Computed values

Au3Cl3F4 in P-1 | r2SCAN+rVV10 | average volume per atom 20 Å3/atom
Al2Ba3P4 in C2/c | DFT-r2SCAN | net magnetic moment μ 0.0 μ_B/atom
Hg3Tl2Se4 in Pbcn | r2SCAN+rVV10 | average volume per atom 28 Å3/atom [expt.: Hg3Tl2Se4 (C2/c): volume = 27.26 Å³/atom (293 K, diffraction)]
Ra2SiO4 in C2/m | DFT-r2SCAN | crystal density 7.37 g/cc | cohesive energy of the solid 5.80 eV per atom